rSCAN gives MgRhPdZn [F-43m, cubic] an E_form of -0.61 eV/atom.
LDA predicts that mercury(II) hexafluorosilicate (HgSiF6) [R-3, rhombohedral] has a calculated band-gap energy of 3.12 eV.
LDA gives monoclinic As2Se3 [P21/c] (-3% uniaxial strain along [001]) a calculated band-gap energy of 1.14 eV. Experiment gives unstrained As2Se3 (P21/c) a band gap of 1.99 eV (single crystal, 10 K, electroabsorption).
r2SCAN predicts that Li2GeSSe2 [Cmc2_1, orthorhombic] has a cell volume per atom of 22.7 A^3/atom.
PET-OMAD-S (machine-learned potential) predicts that Hf4PtPd [P4/mmm, tetragonal] has a cell volume per atom of 18.9 A^3/atom.
PET-OMat-S (machine-learned potential) predicts that Ta2W3N5 [P-6m2, hexagonal] has a polycrystalline shear modulus in the Voigt-Reuss-Hill approximation of 157.2 GPa, a Young's modulus (Voigt–Reuss–Hill average) of 408.5 GPa, an elastic stiffness c11 of 588.0 GPa, an elastic stiffness c12 of 189.5 GPa, an elastic stiffness c13 of 228.6 GPa and an elastic stiffness c33 of 581.8 GPa.
PBEsol gives InAl2N3 [P-3m1, trigonal] (+3% [1-100] uniaxial strain, lateral dimensions fixed) a ΔE vs. the undeformed cell of 11.44 meV atom⁻¹ and a σ (uniaxial, tension positive) of 12.38 GPa.
LDA predicts that cubic antiperovskite Sr3SiO [Pm-3m, cubic] has a compression modulus of 58 GPa.
r2SCAN predicts that NaRhSe2 [R-3m, rhombohedral] has a cell volume per atom of 20.4 A^3/atom.
RS-DDH predicts that MgGePAs [I2_12_12_1, orthorhombic] has a calculated band-gap energy of 1.89 eV.
r2SCAN predicts that ε-Cu3Sn [Pmmn] (-3.6% biaxial strain in the (010) plane) has a DOS near E_F (about ±0.2 eV) of 0.228 states/eV per atom and a ⟨σ_∥⟩ (tension positive) of -6.249 GPa.
r2SCAN gives Ga7NP6 [R3m, rhombohedral] a unit-cell parameter a of 3.774 Å, a cell length c of 64.56 Å, a ρ_calc of 4.303 g/cm³ and a mean nearest-neighbor separation of 2.269 Å.